| crystal | symmetry | case | theory | theoretical electronic band gap [eV] | experimental value |
|---|---|---|---|---|---|
| cubic BAs | F-43m | on the r2SCAN structure | LC-ωPBE | 6.20 | band gap 1.8 eV (approximate value) |
| cubic Co3Al2Si3O12 | Ia-3d, #230 | - | r²SCAN | 2.32 | - |
| defect chalcopyrite zinc gallium selenide | - | - | r2SCAN0 | 3.54 | band gap 2.2 eV (defect chalcopyrite, 298 K, approximate) |
| barite-type barium chromate | - | - | r2SCANh | 4.17 | band gap 2.6 eV |
| monoclinic Zn2MoO4(SeO3) | P2_1, #4 | - | r2SCAN+D4 | 4.13 | - |
| TlSe-type thallium indium diselenide | - | at the r2SCAN+rVV10 geometry | r2SCAN0 | 1.99 | band gap 1.22 eV (single crystal, 300 K, indirect) |
| orthorhombic Cs2HgSe2 | Pbam, #55 | at the r2SCAN+rVV10 geometry | evGW0 | 3.99 | band gap 2.9 eV (powder, diffuse reflectance) |
| tetragonal zinc tin antimonide (ZnSnSb2) | I-42d, #122 | - | BLYP | 0.00 | band gap 0.4 eV (chalcopyrite) |
| CsYTe3O8 | R-3 | on the r2SCAN structure | PBEsol with ACBN0's U's | 4.17 | - |
| triclinic Na2Be4(B2O5)(BO3)2 | P1, #1 | r2SCAN-optimized structure | HSE06 | 6.86 | - |
| triclinic La4Cu6MnS10 | P-1, #2 | - | PBE+U | 1.58 | - |
| orthorhombic Ag2VI3O11 | Pbca, #61 | - | HSE06 | 2.72 | - |